DFT results

We ran EAM (force field) on Co3FeNi4 (Cm) and found that its isotropic shear modulus μ (Hill approximation) is 68.93 GPa, its Young's modulus (Voigt–Reuss–Hill average) is 182.4 GPa, its Voigt-Reuss-Hill Poisson ratio ν<sub>VRH</sub> is 0.323, its longitudinal wave speed c<sub>L</sub> in a polycrystal is 5.480 km/s, its S-wave velocity of the polycrystalline material is 2.803 km/s and its elastic-constant Debye temperature T<sub>D</sub> is 419.6 K. When Ta4VMn5 (P4/mmm) (+1% biaxial strain in the (001) plane) is calculated with r²SCAN, the V/N is 13.9 Å³ per atom. We ran PET-OMat-S+D3(BJ) (machine-learned potential) on rhombohedral bismuth selenide (uniaxial [1-100] strain of +1.5%) and found that its strain energy per atom is 1.072 meV atom⁻¹ and its applied uniaxial stress (σ > 0 for tension) is 0.818 GPa. When monoclinic PtSi<sub>2</sub> (C2/m, No. 12) is calculated with LDA, the calculated VBM–CBM gap is 0.00 eV. When NaCl3 (R-3m) is calculated with PBEsol+D3(BJ), the ΔE<sub>f</sub> is -1.05 eV per atom. When In3GaAs2Sb2 (Pmm2) is calculated with r²SCAN, the B<sub>0</sub> is 53 GPa. We ran HSE06 on H-type lanthanum disilicate (uniaxial [010] strain of -0.75%) and found that its calculated smallest direct gap is 6.889 eV. When La2NiP (Pnma) is calculated with optB88-vdW, the density of states within about 0.4 eV of the Fermi energy is 0.764 states/eV per atom. When rhombohedral NbO<sub>6</sub>TaV<sub>2</sub> (R3, No. 146) (ferromagnetic (0001) sheets with alternating magnetization) is calculated with HSE06, the calculated VBM–CBM gap is 1.05 eV. When Mn3Ge (Pm-3m) (+4.5% shear strain between [001] and [110]) is calculated with PBEsol+DMFT, the maximum dynamically screened moment of a d shell in the paramagnetic state is 1.921 Bohr magnetons and the maximum instantaneous local moment of a d shell is 2.608 Bohr magnetons. We ran r²SCAN+rVV10 on tetragonal FeRu<sub>3</sub> (I4/mmm, No. 139) (remark: not the ground state) and found that its density of states within about 0.2 eV of the Fermi energy is 1.127 states/eV per atom, its Fermi-surface average of v<sub>F</sub> is 3.783 10⁵ m/s, its degree of spin polarisation around E<sub>F</sub> is 19.30 % and its largest single-site spin moment (m<sub>max</sub>) is 2.791 Bohr magnetons. We ran GGA-PBEsol on LiCd2InSe4 (I-42m) (+3% biaxial strain in the (001) plane, other dimensions held) and found that its calculated smallest direct gap is 0.964 eV. When tetragonal As<sub>2</sub>BaCrCu (I-4m2, No. 119) (collinear up-up-down state) is calculated with HSE06, the net magnetization is 0.19 μ_B/atom. When orthorhombic HgMgSe<sub>4</sub>Sn<sub>2</sub> (Cmmm, No. 65) is calculated with r²SCAN, the density of states within about 0.4 eV of the Fermi energy is 0.258 states/eV per atom and the total-energy difference E − E(ordered P2/m) is 8.407 meV atom⁻¹. When orthorhombic AsB<sub>4</sub>PSb<sub>2</sub> (Pmm2, No. 25) is calculated with r²SCAN, the ΔE<sub>f</sub> is 0.12 eV per atom. When InSbTe2 (P4/mmm) is calculated with GGA-PBEsol, the V/N is 29.9 Å³ per atom. When cubic uranium trisilicide (Pm-3m, No. 221) (+0.5% isotropic strain within the (001) plane) is calculated with GGA-PBEsol, the lowest optical-branch frequency at the BZ center (negative for an imaginary mode) is 184.4 cm^-1. When tetragonal AuCu<sub>2</sub>In<sub>2</sub> (I4mm, No. 107) is calculated with r²SCAN, the ΔE<sub>f</sub> is 0.02 eV per atom. When tetragonal zinc selenide (P4<sub>2</sub>/mnm, No. 136) (-0.75% isotropic strain within the (100) plane) is calculated with MACE-MPA-0 (machine-learned potential), the strain energy per atom is 0.381 meV atom⁻¹ and the average of the two in-plane principal stresses (tension taken as positive) is -0.324 GPa. We ran GGA-PBEsol on Zr6Zn7 (R-3m) and found that its calculated VBM–CBM gap is 0.00 eV. When monoclinic AlGeLiO<sub>6</sub>Si (P2, No. 3) (+1% isotropic strain within the (010) plane) is calculated with PBE0, the calculated smallest direct gap is 7.179 eV. When orthorhombic CoFeMn (Pnma, No. 62) is calculated with optB86b-vdW, the calculated VBM–CBM gap is 0.00 eV. We ran HISS on rhombohedral Cd<sub>4</sub>STe<sub>4</sub>Zn (R3m, No. 160) and found that its calculated VBM–CBM gap is 1.52 eV. We ran PET-OMAD-S+D3(BJ) (machine-learned potential) on orthorhombic C<sub>7</sub>H<sub>13</sub>Cl<sub>2</sub>N (P2<sub>1</sub>2<sub>1</sub>2<sub>1</sub>, No. 19) (1 GPa) and found that its V/N is 8.2 Å³ per atom. When C7H13Cl2N (P212121) at ambient pressure is measured, the volume is 9.96 Å³/atom (293 K, diffraction).